Measurements on ZrCl (R-3m) find a volume of 22.37 Å³/atom (diffraction). When trigonal zirconium monochloride (ZrCl) (P-3m1, #164) is calculated with r2SCAN+rVV10, the volume per atom is 22 Å³ per atom. When monoclinic LiCd2BrCl4 (Cm, #8) is calculated with r2SCAN+D4 (remark: without LO-TO splitting), the highest optical phonon frequency at Γ is 268 1/cm. When orthorhombic TiIrGe (Pnma, #62) is calculated with DFT-r2SCAN, the mass per unit volume is 11.37 g cm⁻³, the E_hull (compound itself excluded from the hull) is -79 meV per atom, the energy of cohesion is 6.01 eV/atom and the D(EF) is 0.77 per eV per atom. When orthorhombic WMnP (Pnma, #62) is calculated with r2SCAN, from the Fermi surface, the directionally averaged Drude plasma energy is 2.70 eV.